First-principles data

Hf3TiO8 (space group P-43m); r2SCANh; theoretical minimum direct energy gap: 4.96 eV; volumetric mass density: 9.24 g/cm^3; E_compound − E_competing phases: 34 meV atom⁻¹
cubic perovskite SnBaO₃; HSE; theoretical minimum direct energy gap: 3.08 eV; vs experimental value: smallest direct gap 3.1 eV (cubic perovskite, single crystal, optical transmission)
HgAgCs₄O₄ (space group No. 12); r²SCAN; theoretical minimum direct energy gap: 0.45 eV
K2WO4 (space group C2/m); HSE; theoretical minimum direct energy gap: 6.39 eV
CrCuRb₂Cl₆ (space group No. 225); GGA-PBE; theoretical minimum direct energy gap: 1.09 eV
MnKCl₃ (space group No. 74); r2SCAN+U+rVV10; theoretical minimum direct energy gap: 4.72 eV
InBi₂LuO₆ (space group No. 146); r2SCAN+U; theoretical minimum direct energy gap: 3.71 eV
SnScLiO₄ (space group No. 74); HSE; theoretical minimum direct energy gap: 4.70 eV
RhBi₂S₄Br (space group No. 12); HSE; theoretical minimum direct energy gap: 1.79 eV
Li₂RbSbS₄ (space group No. 121); HSE; theoretical minimum direct energy gap: 3.34 eV
IrBaNaH₆ (space group No. 216); HSE; theoretical minimum direct energy gap: 4.59 eV
Na3Sn2NbN4 (space group P63/mmc); HSE; theoretical minimum direct energy gap: 1.87 eV
Pa₂CuO₆ (space group No. 64); r²SCAN; theoretical minimum direct energy gap: 1.70 eV
Pr₄Ra₃O₉ (space group No. 146); HSE (remark: 4f levels left out); theoretical minimum direct energy gap: 4.29 eV
SnCdTl₂S₄ (space group No. 121); HSE; theoretical minimum direct energy gap: 1.54 eV
LiBO2 (space group Aem2); HSE; theoretical minimum direct energy gap: 7.38 eV; vs experimental value: LiBO2 (P21/c): optical gap 7.56 eV (vacuum-UV transmission cutoff)
SnHg₂Se₄ (space group No. 82); HSE; theoretical minimum direct energy gap: 1.01 eV
CoPS (space group No. 29); HSE; theoretical minimum direct energy gap: 2.58 eV
AlSiTe3 (space group P-31m); HSEsol; theoretical minimum direct energy gap: 1.88 eV; theoretical E_gap with SO coupling: 1.48 eV; volumetric mass density: 5.03 g/cm^3; E_compound − E_competing phases: -42 meV atom⁻¹
BaBi2O6 (space group P-31m); HSE; theoretical minimum direct energy gap: 2.89 eV; theoretical E_gap with SO coupling: 2.88 eV; vs experimental value: optical gap 1.93 eV (diffuse reflectance), band gap 1.93 eV (PbSb2O6 type)
VS₂Cl₂ (space group No. 12); GGA-PBE; theoretical minimum direct energy gap: 0.96 eV
BaSnN2 (space group R-3m); HSE; theoretical minimum direct energy gap: 1.87 eV
BeBiCl₅ (space group No. 62); r2SCAN+rVV10; theoretical minimum direct energy gap: 3.29 eV
BiAgCs₂F₆ (space group No. 225); HSE; theoretical minimum direct energy gap: 5.15 eV
TiRuO4 (space group Pbcn); r2SCAN+U; theoretical minimum direct energy gap: 0.38 eV
Cd₃Cs₂Te₄ (space group No. 72); HSE; theoretical minimum direct energy gap: 2.49 eV; vs experimental value: band gap 2.45 eV (single crystal, direct, undoped)
CoAsS (space group No. 31); HSE; theoretical minimum direct energy gap: 1.77 eV
LuO₂H (space group No. 14); HSE; theoretical minimum direct energy gap: 5.96 eV; volumetric mass density: 8.36 g/cm^3
WKF₆ (space group No. 44); r2SCAN+U; theoretical minimum direct energy gap: 2.09 eV
Mg₃PoSe₂ (space group No. 119); HSE; theoretical minimum direct energy gap: 2.24 eV
InRbH₂ (space group No. 51); HSE; theoretical minimum direct energy gap: 1.33 eV
AcRbS₂ (space group No. 166); HSE; theoretical minimum direct energy gap: 3.91 eV; theoretical E_gap with SO coupling: 3.70 eV; volumetric mass density: 4.74 g/cm^3; E_compound − E_competing phases: -141 meV atom⁻¹